Simulation summary

1. tetragonal Li6ZnO4 (space group P42/nmc, tetragonal), neutral H at an interstitial site (H_i), 44-site supercell, all Δμ = 0 relative to the elemental phases: PBE+D3(BJ) (remark: doubtful: it includes the strain energy of another functional's geometry) defect formation enthalpy ΔH_f 2.2 eV
2. NiSb2 (space group Pnnm): DFT-r2SCAN cell length a 5.210 Å, lattice constant b 6.310 Å, c-axis length 3.857 Å, volumetric mass density 7.916 g/cm3, mean nearest-neighbour (NN) spacing 2.539 Å, minimum atomic pair distance r_min 2.539 Å [experiment: a = 5.184, b = 6.318, c = 3.481 Å (diffraction, on the paper's own axes), density = 8.01 g/cm³ (marcasite, 298 K)]